Q: What does r²SCAN give for Ag2FeSnSe4 [I-42m, no. 121]?
A: The cell volume per atom is 26 A^3/atom.

Q: What does Boltzmann equation in r2SCAN+rVV10, with Cl's mass set to 79.9 give for IrTe6Cl3 [R-3c, no. 167] (temperature: 300, mass of: Cl, mass: 79.9)?
A: The wave-like tunneling fraction of the lattice thermal conductivity at 300 K from the Boltzmann transport equation in r2SCAN with the mass of one element altered is 12.00 %, the 4-phonon to total scattering rate ratio τ_4ph⁻¹/τ_tot⁻¹ for heat-carrying modes with one element's mass rescaled (phonon BTE, r2SCAN, 300 K) is 19.0 %, the κ-weighted median phonon MFP at 300 K with mass substitution on one element (Boltzmann transport, r2SCAN meta-GGA) is 9.2 nm, the lattice thermal conductivity along the a axis at 300 K from the Boltzmann transport equation in r2SCAN with the atomic mass of one element changed is 0.43 W m⁻¹ K⁻¹, the phonon thermal conductivity along the b axis at T = 300 K from r²SCAN Boltzmann transport calculations with the mass of one atomic species modified is 0.43 W m⁻¹ K⁻¹ and the κph ∥ c (300 K, phonon BTE, DFT-r2SCAN, modified mass for one element) is 1.85 W m⁻¹ K⁻¹.

Task: estimate the r2SCAN+rVV10 result for the AuSb(311) surface [Fm-3m, no. 225].
Answer: work function Φ 4.7 eV

Task: estimate the r2SCAN+D4 result for the (01-12) surface of CdSb2 [P-3m1] (remark: perhaps lowered by a distortion).
Answer: surface energy per unit area 0.5 J/m^2

Task: estimate the r²SCAN result for the Sr2Pt4In3(021) surface [Cmce, no. 64] (remark: perhaps lowered by a distortion).
Answer: surface energy per unit area 0.9 J/m^2

Q: What does r2SCAN+rVV10 give for YBi3S6 [P21/m]?
A: The lattice thermal conductivity along the a axis at 300 K from the Boltzmann transport equation with r2SCAN is 1.09 W m⁻¹ K⁻¹, the κ_lat,b (300 K, BTE, r2SCAN) is 2.76 W m⁻¹ K⁻¹, the lattice contribution to the c-axis thermal conductivity at 300 K from Boltzmann transport theory at the r2SCAN level is 0.90 W m⁻¹ K⁻¹, the phonon mean free path at 50% cumulative lattice thermal conductivity at 300 K (BTE, r2SCAN) is 15.3 nm, the average lattice thermal conductivity κL at 300 K without isotope scattering (Boltzmann transport equation, r2SCAN) is 1.61 W m⁻¹ K⁻¹ and the 4ph scattering rate Γ_4ph normalised by the total rate for heat-carrying modes at 300 K (BTE with r2SCAN force constants) is 7.4 %.

Task: estimate the r2SCAN+rVV10 result for the CdGaSbTe(11-20) surface [R3m, no. 160].
Answer: E_vac − E_VBM 5.1 eV

Task: estimate the r2SCAN+rVV10 result for ordered ZrSe1.5S1.5 [Pm, no. 6].
Answer: mass density 4.67 g/cc, E_hull (compound itself excluded from the hull) 50 meV/atom and crystal binding energy relative to isolated atoms 4.97 eV atom⁻¹

Q: What does r²SCAN give for Sc2S [P-3m1]?
A: The cell volume per atom is 21 A^3/atom.

Q: What does r²SCAN give for Nb3Mo3Al2 [R32, no. 155]?
A: The magnetic moment per atom is 0.0 μ_B/atom.

Q: What does r2SCAN+rVV10 give for Sc5SbTe4 [R-3m]?
A: The formation energy per atom is -1.3 eV atom⁻¹.

Q: What does r²SCAN give for Ag2CdSiTe3Se [Cm, no. 8]?
A: The electronic part of the relative permittivity at the r²SCAN level is 8.81.

Q: What does r²SCAN give for HfNi2B2 [C2/c, no. 15]?
A: The photon-energy span of the hyperbolic band is 0.00 eV, the metric chroma (C*) is 5, the color coordinate L* is 79, the a* (+ red, − green) is 1, the CIELAB yellow-blue coordinate b* is 5 and the minimum principal-axis plasma energy ħω_p,min is 2.61 eV.

Task: estimate the r2SCAN+rVV10 result for As4S5 [P21, no. 4].
Answer: magnetic moment per atom 0.0 μ_B/atom

Q: What does r²SCAN give for Sc6Sb5Se [C2/m, no. 12]?
A: The magnetic moment per atom is 0.0 μ_B/atom.

Q: What does r²SCAN give for Na5Ag2Tl5 [R-3m, no. 166]?
A: The formation energy per atom is -0.1 eV atom⁻¹.

Q: What does r²SCAN give for ScMg2Rh3 [P4/mmm, no. 123]?
A: The magnetic moment per atom is 0.0 μ_B/atom.

Task: estimate the r2SCAN, Reuss's bound at 300 K result for HfSnO4 [Cmmm, no. 65].
Answer: bulk modulus in the Reuss approximation at T = 300 K from the r2SCAN meta-GGA 207.8 GPa

Task: estimate the r2SCAN+U result for BaNi2F6 [Pnma, no. 62].
Answer: calculated band gap 5.1 eV

Q: What does Boltzmann equation in r2SCAN, with Ag's mass set to 63.5 give for Ag2ZnSiTe4 [I-4] (temperature: 300, mass of: Ag, mass: 63.5)?
A: The κl,avg (300 K, BTE, r2SCAN, mass of one element modified) is 1.65 W m⁻¹ K⁻¹, the r2SCAN Boltzmann-transport lattice thermal conductivity κl along the best-conducting direction at 300 K after mass substitution on one element is 1.68 W m⁻¹ K⁻¹, the smallest principal component of the lattice thermal conductivity tensor at 300 K from the Boltzmann transport equation with r²SCAN and a modified mass for one element is 1.59 W m⁻¹ K⁻¹, the lattice thermal conductivity anisotropy κ_max/κ_min at 300 K with one element's mass changed (BTE, r2SCAN) is 1.06, the r2SCAN BTE isotope-pure κph at T = 300 K, averaged over directions, with one element assigned a different mass is 1.67 W m⁻¹ K⁻¹ and the average frequency-normalised phonon broadening at 300 K from Boltzmann transport in r2SCAN with a modified mass for one element is 3.12 %.

Q: What does r2SCAN+rVV10 give for the (110) surface of Pd3Te [I-4]?
A: The work function Φ is 4.6 eV.

Q: What does rev-vdW-DF2 give for LaHg2 [P6/mmm, no. 191]?
A: The cell volume per atom is 26 A^3/atom.
As measured, it has a volume of 25.83 Å³/atom (diffraction).

Q: What does phonons alone in r2SCAN, at 300 K give for Au3In2Ga [Cmcm, no. 63]?
A: The electronic mean free path ℓ at T = 300 K calculated with r²SCAN is 7.7 nm.

Task: estimate the r2SCAN+DMFT at 600 K with a fixed double counting, paramagnetic, with an assumed rate for phonons result for FeCo3B4 [Pm, no. 6] (remark: with mostly assumed scattering).
Answer: DMFT resistivity at 600 K 186 μΩ cm